Crystal & Space group & Method & Result & observed \\
\hline
potassium chromate & Pnma & HSE06 & computed band gap 4.67 eV & - \\
alpha-lithium iridate & C2/m & r2SCAN0 & spin moment of Ir 0.53 μB & ordered moment 0.4 μB (for Ir, 5.9 K, neutron powder diffraction) \\